Simulation summary

crystal	symmetry	system	functional	remark	result	lab value
monoclinic CoNiCu (100) surface	C2/m, monoclinic	6.1 Å film	GGA-PBE	-	electronic DOS in a window of about ±0.2 eV centered on the Fermi energy 1.395 states/eV per atom; spin polarization P close to the Fermi level -76.24 %; maximum local spin moment 1.747 μ_B	-
L12 Sc<sub>3</sub>In (111) surface	-	7.7 Å film	LDA	-	electronic DOS in a window of about ±0.2 eV centered on the Fermi energy 1.665 states/eV per atom	-
rhombohedral Ge<sub>3</sub>Si (10-11) surface	R-3m, rhombohedral	10.3 Å film, hydrogen-capped	LDA	-	calculated lowest direct band-gap energy E<sub>dir</sub> 0.827 eV	-
rhombohedral TiNbRu<sub>4</sub>Al<sub>2</sub>	R-3m, rhombohedral	tin at the aluminum position, 1 in 8	r²SCAN	-	a 4.335 Å; c lattice constant 21.23 Å; mean dopant-site bond length (CN = 8) 2.700 Å; relative change in mean atomic volume 1.323 %	-
orthorhombic Ga<sub>2</sub>AlN<sub>3</sub> (010) surface	Imm2, orthorhombic	9.5 Å film	revPBE	-	IP 5.72 eV	-
BiBr3	C2/m	sheet, 2 layers	PBE+D3(BJ)	-	energy of cleavage 0.18 J/m²	-
tetragonal CsKY<sub>2</sub>Cd<sub>2</sub>N<sub>4</sub>	I-42m, tetragonal	-	PBE0@PBE	-	calculated band-gap energy 1.74 eV	-
orthorhombic Ti<sub>2</sub>Zn<sub>3</sub>Rh<sub>3</sub>	Fmmm, orthorhombic	-	PET-OMAD-S (machine-learned potential)	-	K<sub>0</sub> 174 GPa	-
norsethite BaMgC<sub>2</sub>O<sub>6</sub>	R-3m, rhombohedral	-	r2SCAN+D4	doubtful: it includes the strain energy of another functional's geometry	ΔH<sub>f</sub> -2.39 eV atom⁻¹	formation enthalpy -2351 kJ/mol (powder, 298.15 K, temperature dependence of the solubility product)
TaVMoO<sub>8</sub>	-	sheet	r²SCAN	doubtful	IP 9.23 eV	-
hexagonal WMoS<sub>2</sub>Se<sub>2</sub>	P-6m2, hexagonal	neutral selenium on the sulfur site, 24-atom cell, from the pure elements	LAK	doubtful: it includes the strain energy of another functional's geometry	formation energy E<sub>f</sub> 0.70 eV	-
breithauptite (NiSb)	-	germanium at the antimony position, 1 in 16	GGA-PBEsol	-	energy of substitution 0.10 eV	-
rhombohedral Si<sub>5</sub>P<sub>6</sub>O<sub>25</sub>	R-3, rhombohedral	neutral silicon-site vacancy (site 3 of 3), 36-atom cell	r²SCAN	-	total spin magnetic moment of the cell 4 μ_B; maximum local spin moment 0.664 μ_B	-
cubic In<sub>4</sub>AsP<sub>3</sub>	P-43m, cubic	-	r²SCAN	-	atomic volume 26.4 Å^3/atom	-
rock-salt TlBr (110) surface	-	18.6 Å film	GGA-PBEsol	-	IP 5.22 eV	-
rock-salt TaC	Fm-3m	-	TPSS	-	calculated band-gap energy 0.00 eV	-
GaS	-	selenium at the sulfur position in a sheet, 1 in 18	GGA-PBE	doubtful: it includes the strain energy of another functional's geometry	energy of substitution 0.21 eV	-
rutile-type RuO<sub>2</sub> (001) surface	-	15.5 Å film	GGA-PBEsol	-	electronic DOS in a window of about ±0.2 eV centered on the Fermi energy 0.492 states/eV per atom	-
3C-SiC	F-43m, cubic	-	PBE0	-	calculated widest DOS gap near the Fermi level E<sub>F</sub> 3.004 eV; calculated HOMO-LUMO energy gap ΔE<sub>HL</sub> 3.004 eV	band gap 2.3 eV (β, sphalerite, 298 K)
trigonal InAlAsP (11-20) surface	P3m1, trigonal	8.2 Å film	r²SCAN	-	γ<sub>surf</sub> 0.68 J/m²	-
AlPO4	P21	(001) surface, 9.0 Å film	GGA-PBE	-	IP 7.83 eV	-
orthorhombic CoNiGeSi (010) surface	Pmc2<sub>1</sub>, orthorhombic	5.8 Å film	RPBE	doubtful: it includes the strain energy of another functional's geometry	γ<sub>surf</sub> 1.74 J/m²	-
triclinic Bi<sub>2</sub>Sb<sub>4</sub>Te<sub>9</sub>	P1, triclinic	neutral tellurium-site vacancy (site 6 of 9), 30-atom cell	LDA	-	calculated HOMO-LUMO energy gap ΔE<sub>HL</sub> 0.179 eV; calculated widest DOS gap near the Fermi level E<sub>F</sub> 0.203 eV	-
trigonal SnGe<sub>3</sub> (11-20) surface	P3m1, trigonal	4.2 Å film, hydrogen-capped	LDA	-	CBM depth below vacuum 2.83 eV	-